Computed values

crystal & space group & case & experiment & theory & remark & result \\
\hline
Ni3Pd intermetallic & Fm-3m & - & Ni0.75Pd0.25 (alloy, Fm-3m): saturation moment per atom 0.59 μB & LDA & - & magnetic moment per atom 0.48 μB per atom \\
ScNbO4 (scandium niobium oxide) & P-4m2 & - & - & revPBE & - & volume 11.1 Å3/atom \\
Ba2FeNbO6 (barium iron niobium oxide) & P4/mmm & [100] axis strained uniaxially by +2% & - & PBEsol & not the ground state & volume 13.1 Å3/atom \\
Sn2SbTaO6 & P4/mmm & at 8 gigapascals & - & PBE & - & length of lattice vector a 4.074 Å; unit-cell parameter c 8.204 Å; ρ 7.756 g/cm³; nearest-neighbor distance averaged over all atoms 2.183 Å; average distance from the Sn site to its 12 nearest neighbors 2.888 Å \\
ZrReS3Te & P3m1 & +2.4% biaxial strain in the (0001) plane & - & LDA & - & density of states within about 0.2 eV of the Fermi energy 0.736 states/eV per atom \\
Sb4S3Se3 & Pmc21 & [001] axis strained uniaxially by +1.2% & - & PBE+D3(BJ) & - & volume 24.8 Å3/atom \\
beta-SiC & - & [001] axis strained uniaxially by -1% & unstrained SiC (F-43m): volume 10.35 Å³/atom (diffraction) & GFN1-xTB (tight binding) & - & volume 11.2 Å3/atom \\
Al3P2As & P3m1 & +1.12% [11-20]/[1-100] shear strain & - & GFN1-xTB (tight binding) & - & energy difference ΔE with respect to the unstrained lattice 0.322 meV/atom; tangential stress 0.431 GPa \\
Sn2GeC & P-4m2 & +1% biaxial strain in the (001) plane & - & PBE & - & ⟨vF⟩ 3.616 10⁵ m/s; energy difference ΔE with respect to the unstrained lattice 1.090 meV/atom; average in-plane stress (tensile positive) 1.027 GPa \\
SnGeN2 & Ima2 & -3% biaxial strain in the (010) plane & - & PET-OMat-S (machine-learned potential) & - & energy difference ΔE with respect to the unstrained lattice 18.23 meV/atom; average in-plane stress (tensile positive) -7.104 GPa \\
TiCoGa5 intermetallic & P4/mmm & [001] axis strained uniaxially by -1% & - & rev-vdW-DF2 & - & density of states within about 0.2 eV of the Fermi energy 0.425 states/eV per atom; energy difference ΔE with respect to the unstrained lattice 0.724 meV/atom; uniaxial normal stress (compression negative) -1.334 GPa \\
Al4ZrC4 (aluminum zirconium carbide) & P-3m1 & at 16 gigapascals & - & r2SCAN & - & density of states within about 0.4 eV of the Fermi energy 0.107 states/eV per atom \\
rock-salt PbTe & Fm-3m & - & volume 33.90 Å³/atom (diffraction) & PBEsol & - & volume 33.3 Å3/atom \\
InScGaAlSe6 & R3 & - & - & SevenNet-0 (machine-learned potential) & - & softest optical mode frequency at q = 0 (negative if unstable) 48.18 cm-1 \\
Nb2TiN3 (niobium titanium nitride) & I4/mmm & - & - & SevenNet-0 (machine-learned potential) & - & elastic stiffness c44 75.36 GPa; isotropic Poisson ratio (VRH) 0.338; polycrystalline longitudinal sound velocity 7.698 km s⁻¹; S-wave velocity of the polycrystalline material 3.811 km s⁻¹; Debye temperature (elastic) 576.6 K \\
In4Ga3AlN8 (indium gallium aluminum nitride) & Pm & under biaxial strain of +1% in the (001) plane & - & PBE & - & me* 0.08 m_e \\
YGa3InN5 (yttrium gallium indium nitride) & Imm2 & - & - & MACE-MPA-0 (machine-learned potential) & without LO-TO splitting & ω_max(Γ) 581 cm-1 \\
α-cristobalite SiO2 & P41212 & +1% uniaxial strain along [110] & unstrained SiO2 (α-quartz, P3121): band gap 8.9 eV & HSE06@PBE & - & calculated energy band gap 7.38 eV \\
InGaSe2 (indium gallium selenide) & P3m1 & [11-20] axis strained uniaxially by +1.5% & - & r2SCAN+rVV10 & - & direction-averaged hole mass mh (harmonic mean) 0.207 m_e \\
HfZrO4 & Pmmn & - & - & PBEsol & doubtful & direction-averaged hole mass mh (harmonic mean) 1.716 m_e \\
Nb2HfN3 (niobium hafnium nitride) & C2/m & - & - & PBEsol & - & calculated energy band gap 0.00 eV \\
Cu3Mg3P4 (copper magnesium phosphide) & P-43m & - & - & PBEsol & - & ΔEf -0.21 eV atom⁻¹ \\
TaVN2 (tantalum vanadium nitride) & Pmm2 & [100] axis strained uniaxially by -2% & - & PET-OMAD-S (machine-learned potential) & without LO-TO splitting & ω_max(Γ) 648 cm-1 \\
BaAg2TiSe4 & I222 & -2% biaxial strain in the (001) plane & - & PBEsol & - & energy difference ΔE with respect to the unstrained lattice 4.333 meV/atom; average in-plane stress (tensile positive) -1.272 GPa \\
FeCo9 intermetallic & P-6m2 & - & - & PBE & - & density of states within about 0.2 eV of the Fermi energy 0.950 states/eV per atom; DOS spin polarization near EF -62.99 %; maximum atom-resolved spin moment 2.389 Bohr magnetons \\
KSrNbPO6 & F-43m & - & - & r2SCAN & - & ρ 5.291 g/cm³; nearest-neighbor distance averaged over all atoms 1.952 Å; length of lattice vector a 7.578 Å; average distance from the P site to its 6 nearest neighbors 1.727 Å \\
half-Heusler TaFeSb & F-43m & - & - & WC & - & elastic stiffness c44 84.03 GPa; isotropic Poisson ratio (VRH) 0.285; polycrystalline longitudinal sound velocity 5.316 km s⁻¹; S-wave velocity of the polycrystalline material 2.916 km s⁻¹; Debye temperature (elastic) 374.8 K \\
ZnGeN2 & P3m1 & - & ZnGeN2 (Pna21): volume 11.40 Å³/atom (diffraction) & rSCAN & - & volume 11.5 Å3/atom \\
chalcopyrite MgSiN2 & I-42d & - & MgSiN2 (wurtzite-derived orthorhombic, Pna21): highest zone-centre phonon 1026 cm⁻¹ (powder, Raman) & PBEsol & without LO-TO splitting & ω_max(Γ) 866 cm-1 \\
rock-salt ScN & Fm-3m & - & - & LDA & - & density of states within about 0.2 eV of the Fermi energy 0.035 states/eV per atom \\
AlBO3 & R-3c & keeping the CrBO3 lattice & - & PET-OMat-S (machine-learned potential) & without LO-TO splitting & ω_max(Γ) 1138 cm-1 \\
TiVP4O14 & P1 & +2% biaxial strain in the (001) plane, other dimensions held & - & PBE & - & magnetic moment per atom 0.05 μB per atom \\